First-principles data

[rev-vdW-DF2] CN₂OSe₂ in P2₁2₁2₁ (remark: doubtful): lattice constant b = 9.121 Å, lattice constant c = 10.87 Å
[rVV10] C52H32N6 in P-1: lattice constant b = 8.666 Å, lattice constant c = 14.50 Å, density = 1.352 g/cm³, mean distance to the nearest neighbour = 1.171 Å, shortest distance from N to its first shell of neighbours = 1.332 Å, longest distance from N to its first shell of neighbours = 1.432 Å [experiment: a = 8.654, b = 8.868, c = 14.316 Å (single crystal, 295 K, single-crystal X-ray diffraction, on the paper's own axes)]